According to hybrid DFT (HSE06), Pd2AgZn (space group Fm-3m) (at 8 GPa) has an atomic volume of 14.5 Å³/atom.
According to DFT-PBEsol, CdMg₃S₂Te₂ (space group Pm) (-1.5% isotropic strain within the (001) plane) has an atomic volume of 27.5 Å³/atom.
According to AM05, bcc potassium metal (+2% isotropic strain within the (001) plane) has an atomic volume of 75.1 Å³/atom. As measured, unstrained K (Im-3m) has a volume of 75.62 Å³/atom (diffraction).
According to DFT-PBEsol, MgLa₂GaN (space group P4/mmm) has an atomic volume of 22.0 Å³/atom.
According to DFT (r2SCAN), Pt₃Cd (space group Cmmm) has an atomic volume of 16.0 Å³/atom.
At the rev-vdW-DF2 level, Ta₂MoN₃ (space group R32) (uniaxial strain ε = +1% along [0001]) shows an atomic volume of 10.6 Å³/atom.
According to BEEF-vdW, TiNiCuAl (space group F-43m) (at 8 GPa) has an atomic volume of 12.7 Å³/atom.
According to DFT (r2SCAN), In₃GaN₂As₂ (space group Cm) has an atomic volume of 19.8 Å³/atom.
At the DFT (r2SCAN) level, zircon-type yttrium orthovanadate shows an atomic volume of 13.3 Å³/atom. Experiment gives it a volume of 13.28 Å³/atom (diffraction).
According to DFT-PBEsol, AgMn₂GaTe₄ (space group I-42m) has an atomic volume of 29.2 Å³/atom.
At the DFT-PBEsol level, Ag₅Sn (space group R32) (+3.6% isotropic strain within the (10-10) plane) shows an atomic volume of 18.3 Å³/atom.
According to DFT-PBEsol, B2 nickel monoaluminide (space group Pm-3m) has an atomic volume of 11.7 Å³/atom. Experiment gives it a volume of 11.96 Å³/atom (diffraction).
According to DFT-PBEsol, strontium selenate (SrSeO₄) (space group I4₁/a) (-0.75% isotropic strain within the (001) plane) has an atomic volume of 13.7 Å³/atom. As measured, unstrained SrSeO4 (P21/c) has a volume of 14.52 Å³/atom (diffraction).
At the DFT-PBEsol level, CeScSi (space group I4/mmm) (-3% isotropic strain within the (001) plane) shows an atomic volume of 21.7 Å³/atom. When unstrained CeScSi (I4/mmm) is measured, the volume is 24.26 Å³/atom (diffraction).
According to DFT (r2SCAN), Ge₅Si₃ (space group Cm) (+1% isotropic strain within the (010) plane) has an atomic volume of 22.0 Å³/atom.
At the BLYP level, MgPtCuGa (space group F-43m) shows an atomic volume of 15.7 Å³/atom.
At the HSE06+D3(BJ) level, Lu2CCl2 (space group R-3m) (at 3 GPa) shows an atomic volume of 18.7 Å³/atom.
At the r2SCAN+SOC level, Zr3TaSi4 (space group Pm) shows an atomic volume of 16.9 Å³/atom.
At the hybrid DFT (HSE06) level, MgLaAu2Zn2 (space group P-3m1) shows an atomic volume of 20.8 Å³/atom.
According to DFT-PBEsol, CsLi₂BiBr₆ (space group R-3) (+0.5% isotropic strain within the (10-10) plane) has an atomic volume of 36.0 Å³/atom.
According to DFT (r2SCAN), In3AlP4 (space group Pmm2) has an atomic volume of 24.3 Å³/atom.
At the DFT (r2SCAN) level, Li₂CdGeSe₂S₂ (space group P1) shows an atomic volume of 23.2 Å³/atom.
According to DFT (r2SCAN), Ca₂Zn₃Se₄Te (space group Imm2) has an atomic volume of 28.4 Å³/atom.
At the PET-MAD-S 1.6 (machine-learned potential) level, TaTiMo₁₀ (space group P-1) shows an atomic volume of 15.9 Å³/atom.
According to DFT (r2SCAN), NbW (space group Pm-3m) has an atomic volume of 16.8 Å³/atom.
According to DFT (r2SCAN), ZrNbNiSi₃ (space group Amm2) has an atomic volume of 15.6 Å³/atom.
At the DFT (r2SCAN) level, SrBrCl (space group P4/nmm) (periodic 1/1 multilayer) shows an atomic volume of 31.2 Å³/atom.
At the PET-MAD-S 1.6 (machine-learned potential) level, SnSi₇ (space group P-43m) shows an atomic volume of 21.8 Å³/atom.
At the DFT (r2SCAN) level, MgZnTe₂ (space group P-4m2) (uniaxial strain ε = -2.4% along [001]) shows an atomic volume of 30.9 Å³/atom.
At the HSEsol level, CaNb₂Pt₂ (space group I4/mmm) shows an atomic volume of 20.1 Å³/atom.
At the hybrid DFT (HSE06) level, Mg₂Hg₂ZnS₅ (space group Cm) shows an atomic volume of 23.3 Å³/atom.
According to hybrid DFT (HSE06), RbCsSe (space group P4/nmm) has an atomic volume of 44.3 Å³/atom.